Simulation summary

According to PET-OMat-S (machine-learned potential), PtCoFe [#107] has a mean atomic volume of 13.0 Å³ per atom.
According to PBE+U, TiCoNaO4 [#62] has a mean atomic volume of 10.5 Å³ per atom.
According to r²SCAN, NaMoCs2F6 [#225] (+2.4% biaxial strain in the (111) plane) has a mean atomic volume of 17.8 Å³ per atom.
According to GGA-PBE, ScCuF4 [#166] has a mean atomic volume of 12.3 Å³ per atom.
Experimentally, unstrained SnO2 (P42/mnm) has a volume of 11.92 Å³/atom (diffraction). According to PET-MAD-S 1.6+D3(BJ) (machine-learned potential), cassiterite (SnO2) (-0.75% biaxial strain in the (110) plane) has a mean atomic volume of 11.9 Å³ per atom.
At the GGA-PBE level, Al3B2P2As3 [R3m] (-1% biaxial strain in the (11-20) plane) shows a mean atomic volume of 18.4 Å³ per atom.
According to PET-MAD-S 1.6 (machine-learned potential), CuSbF4 [Cmmm] (at 6 GPa) has a mean atomic volume of 13.8 Å³ per atom.
According to GGA-PBEsol, TaCo6Ge6 [P6/mmm] has a mean atomic volume of 12.6 Å³ per atom.
At the PET-OMAD-S (machine-learned potential) level, W3H8 [#65] shows a mean atomic volume of 8.1 Å³ per atom.
At the TPSS level, ordered PbS0.5Se0.5 [#166] shows a mean atomic volume of 28.2 Å³ per atom.
At the GGA-PBE level, Ni6V7C8 [#175] shows a mean atomic volume of 9.8 Å³ per atom.
When unstrained CdS (F-43m) is measured, the volume is 24.81 Å³/atom (diffraction). At the r²SCAN level, CdS [P3m1] (+3% biaxial strain in the (0001) plane) shows a mean atomic volume of 26.3 Å³ per atom.
According to GGA-PBEsol, WMo4 [Fmmm] has a mean atomic volume of 15.4 Å³ per atom.
At the GGA-PBEsol level, TaBiSr2O6 [#123] shows a mean atomic volume of 15.1 Å³ per atom.
At the MACE-MPA-0 (machine-learned potential) level, Rh4PdNiS8 [#216] (at 1.5 GPa) shows a mean atomic volume of 16.8 Å³ per atom.
At the r²SCAN level, Zn3InAlO6 [R3m] (-1.2% uniaxial strain along [1-100]) shows a mean atomic volume of 11.4 Å³ per atom.